Calculated properties

| crystal | space group | system | theory | remark | result | observed |
|---|---|---|---|---|---|---|
| LiNb<sub>2</sub>O<sub>5</sub> | Cmcm | - | PBEsol+DMFT at 600 K, paramagnetic | - | mass enhancement by DMFT 1.29; electronic heat capacity coefficient γ by DMFT, per formula unit 3.9 mJ/(mol K²); largest instantaneous local moment along one axis by DMFT 1.41 μB; paramagnet's largest lasting local moment along one axis by DMFT 0.15 μB; paramagnet's gap by DMFT 0.0 eV | - |
| MgZnTi2O6 | R3 | - | HSE06 | - | calculated least direct gap 5.04 eV | - |
| Ca2Mg(CO3)3 | P31c | (10-15) surface | r²SCAN | may be polar | surface energy 0.90 J/m2 | - |
| AgAu<sub>2</sub>Ba<sub>2</sub> | C2/m | (100) facet | r²SCAN | - | surface energy 0.55 J/m2 | - |
| Mo<sub>4</sub>O<sub>11</sub> | Pmc2<sub>1</sub> | - | r2SCAN+U | - | volume 15.5 Å³/atom | Mo4O11 (Pna21): volume 15.03 Å³/atom (diffraction) |
| Fe4Al3Si | P4/mmm | - | PBEsol | - | density 6.20 g/cm³; energy above competing phases 7 meV/atom; states at Fermi level 0.91 per eV per atom | - |
| AsDy<sub>3</sub>S<sub>2</sub> | Immm | - | r²SCAN | 4f moments left out | net moment 0.00 μB/atom | - |
| AlFeSi<sub>2</sub> | Cmcm | - | r²SCAN | - | volume 12.8 Å³/atom | - |
| In<sub>8</sub>Li<sub>2</sub>Pt | P4/mmm | (001) facet | r²SCAN | - | surface energy 0.48 J/m2 | - |
| B<sub>8</sub>Nb<sub>7</sub>Ru<sub>6</sub> | P6/m | - | r²SCAN | - | energy of formation -0.67 eV/atom | - |
| YTh2B6C3 | P6/mmm | - | the RPA on the volume (on r2SCAN's orbitals) | - | volume by the RPA 11.76 Å³ per atom | - |
| AlAsIn<sub>2</sub>S<sub>3</sub> | Cm | - | AFQMC on cohesion (against r2SCAN+rVV10) | - | correction by AFQMC to the cohesive energy -0.06 eV per atom | - |